Benchmark for RbGaS2 (C2/c)

Volume. Calculations give 25.92 Å³/atom with r2SCAN+rVV10 and 26.51 Å³/atom with r²SCAN. In the lab it is 26.01 Å³/atom (293 K, diffraction).